formula & space group & case & theory & remark & result & experimental value \\
\hline
cesium hexabromoplatinate & - & (110) film, ~8 Å thick, outermost Br replaced by H & PBEsol & - & thickness d from the bottommost to the topmost atom 6.313 Å; nearest-neighbour separation between a substitutional atom and the host film 1.545 Å & - \\
Ge$_2$P$_2$Te & No. 164 & sheet, 2 monolayers & r2SCAN+D3(BJ) & - & DOS within ~0.2 eV of E$_F$ 0.391 states/eV per atom & - \\
LiInO2 & R-3m & (11-20) surface, 4.8 Å film & LDA & - & EA 4.3 eV & - \\
rutile hafnia & - & neutral Hf monovacancy, O-rich case, periodic cell with 24 atoms & r2SCAN & - & ΔE$_f$ 7.1 eV & - \\
MnP-type nickel germanide(010) surface & - & t$_{film}$ = 8.7 Å & PBEsol & - & computed energy band gap 0.0 eV & - \\
Nb$_5$CN$_4$ & No. 87 & - & PBE & - & volume 11 Å3/atom & - \\
MoSe2 & - & V substituting for Mo in a sheet, 8.33% V & r2SCAN & - & vacuum work function 5.6 eV & - \\
CdSb-type zinc monoantimonide(001) surface & - & t$_{film}$ = 12.3 Å & HSE06@PBE & - & EA 4.2 eV & - \\
MnBi$_2$Se$_2$Te$_2$ & No. 1 & - & LDA & - & maximum local spin moment 4.411 μB & - \\
La3Sc & Imm2 & - & r2SCAN+D3(BJ)-ATM & doubtful: it includes the strain energy of another functional's geometry & formation energy per atom 0.1 eV/atom & - \\
zinc tin nitride(11$\bar{2}$0) surface & No. 160 & t$_{film}$ = 3.4 Å & PBE & - & ionization potential (IP) 5.5 eV & - \\
LaScAl2O6 & Imm2 & Ge substituting for Al, 1 in 8 & r2SCAN & - & total spin moment per cell 0.944 μB; maximum local spin moment 0.215 μB & - \\
RuCuAl & No. 216 & substitutional Sn impurity at the Al site, substituted fraction x = 1/8 & r2SCAN & - & substitution energy 0.6 eV & - \\
α-gallium nitride & - & - & GFN1-xTB (tight binding) & - & volume 13 Å3/atom & volume = 11.52 Å³/atom (diffraction) \\
HfAl3 & C2/m & Si substituting for Al (site 1 of 3), 1 in 24 & PBEsol & - & DOS within ~0.4 eV of E$_F$ 0.282 states/eV per atom & - \\
Mg$_2$Y$_3$Lu & No. 5 & - & PBE & - & DOS within ~0.4 eV of E$_F$ 1.313 states/eV per atom; mixing enthalpy with respect to R32 MgY$_2$ and R32 MgLu$_2$ -5.440 meV/atom & - \\
BaGaGeH & No. 8 & substitutional La impurity at the Ba site, 25% La doping, +4.5% biaxial strain in the (11$\bar{2}$0) plane & PBE & - & lattice parameter a 7.917 Å; lattice parameter b 4.257 Å; cell parameter along the c axis 5.465 Å; average of the 3 shortest interatomic distances from the doping site 2.386 Å; change in average atomic volume -1.308 % & - \\
MgCdZn$_2$O$_4$ & No. 139 & - & PBEsol & - & computed energy band gap 0.0 eV & - \\
Al$_2$CS & No. 160 & substitutional Ge impurity at the Al site (3-fold site), 7.14% Ge doping & HSE06 & doubtful & total spin moment per cell 0.250 μB; maximum local spin moment 0.050 μB & - \\
GaAl$_7$As$_8$ & No. 115 & - & AM05 & - & computed widest gap in the density of states around E$_F$ 1.506 eV; computed highest occupied to lowest unoccupied eigenvalue gap 1.506 eV & - \\
LaMn$_2$Si$_2$(101) surface & No. 139 & t$_{film}$ = 3.8 Å & PBE & - & DOS within ~0.2 eV of E$_F$ 0.828 states/eV per atom; spin polarisation in the vicinity of the Fermi level -0.45 %; maximum local spin moment 2.939 μB & - \\
θ-Al2O3 & C2/m & (100) surface, 11.6 Å film & RPBE & - & computed energy band gap 4.3 eV & bulk Al2O3 (θ, C2/m): band gap = 7.4 eV \\
ZrTiS$_4$ & No. 164 & - & HSE06 & - & computed widest gap in the density of states around E$_F$ 0.788 eV; computed highest occupied to lowest unoccupied eigenvalue gap 0.788 eV & - \\
HfTa$_3$C$_4$ & No. 221 & substitutional O impurity at the C site (next to 2 Hf and 4 Ta), substituted fraction x = 1/16 & r2SCAN+D3(BJ)-ATM & doubtful & substitution energy -3.0 eV & - \\